{"compound": "AlBN2", "space_group": "R3m", "system": "-0.8% uniaxial strain along [0001]", "method": "DFT-r2SCAN", "volume [Å³ per atom]": 8}
{"compound": "Tl3NbSe4", "space_group": "I-43m", "method": "DFT-HSE06", "volume [Å³ per atom]": 32}
{"compound": "Mg3Y3PdSi2", "space_group": "P-62m", "method": "PET-OMat-S (machine-learned potential)", "volume [Å³ per atom]": 22}
{"compound": "CdRhF6", "space_group": "R-3", "method": "HISS", "volume [Å³ per atom]": 15}
{"compound": "Cd2SnSSe2", "space_group": "P3m1", "method": "DFT-r2SCAN", "volume [Å³ per atom]": 30}
{"compound": "Ti5AlMo3Ni3", "space_group": "Cmm2", "method": "HISS", "volume [Å³ per atom]": 14}
{"compound": "selenium dioxide (SeO2)", "space_group": "Pmc21", "system": "+3% uniaxial strain along [010]", "method": "PET-OMAD-S+D3(BJ) (machine-learned potential)", "volume [Å³ per atom]": 14, "measured": "unstrained SeO2 (P42/mbc): volume 14.75 Å³/atom (286 K, diffraction)"}
{"compound": "Ga4BSb5", "space_group": "I-4", "method": "DFT-PBEsol", "volume [Å³ per atom]": 26}
{"compound": "SrZn2O3", "space_group": "Immm", "method": "DFT-HSE06", "volume [Å³ per atom]": 12}
{"compound": "Ba2AuBi", "space_group": "Fm-3m", "method": "PBEsol+D3(BJ)", "volume [Å³ per atom]": 33}
{"compound": "NaAg2InCl6", "space_group": "R3", "system": "-4.5% biaxial strain in the (0001) plane", "method": "WC", "volume [Å³ per atom]": 23}
{"compound": "K5AuO2S", "space_group": "P4/mmm", "method": "DFT-r2SCAN", "volume [Å³ per atom]": 28}
{"compound": "Rb3TaSe2Po2", "space_group": "Fmm2", "method": "PET-MAD-S 1.6 (machine-learned potential)", "volume [Å³ per atom]": 41}
{"compound": "CuInSi2O6", "space_group": "R32", "method": "DFT-r2SCAN", "volume [Å³ per atom]": 9}
{"compound": "B2NP", "space_group": "P-4m2", "method": "GFN1-xTB (tight binding)", "volume [Å³ per atom]": 9}
{"compound": "dhcp palladium", "space_group": "P63/mmc", "system": "-1.6% uniaxial strain along [11-20]", "method": "DFT-PBEsol", "volume [Å³ per atom]": 15, "measured": "unstrained Pd (Fm-3m): volume 14.71 Å³/atom (diffraction)"}
{"compound": "MoCo2", "space_group": "Cmcm", "system": "at 20 GPa", "method": "HISS+SOC", "volume [Å³ per atom]": 11}
{"compound": "Sr2HfPtO6", "space_group": "C2/m", "method": "MACE-MPA-0 (machine-learned potential)", "volume [Å³ per atom]": 13}
{"compound": "A15 Cr3Pt", "method": "DFT (LDA)", "volume [Å³ per atom]": 12, "measured": "volume 13.08 Å³/atom (diffraction)"}
{"compound": "MgCd2Se3", "space_group": "P63mc", "method": "PET-MAD-S 1.6 (machine-learned potential)", "volume [Å³ per atom]": 28}
{"compound": "Ti3Ru2Ir", "space_group": "P4/mmm", "method": "DFT-r2SCAN", "volume [Å³ per atom]": 15}
{"compound": "Sr2Fe3O5", "space_group": "Cmmm", "method": "DFT-PBEsol", "remark": "doubtful", "volume [Å³ per atom]": 13}
{"compound": "TiNbNi2Zn2", "space_group": "P-3m1", "method": "SevenNet-0 (machine-learned potential)", "volume [Å³ per atom]": 14}
{"compound": "CuAlSe2", "space_group": "P3m1", "method": "OFR2", "volume [Å³ per atom]": 22, "measured": "CuAlSe2 (I-42d): volume 21.54 Å³/atom (diffraction)"}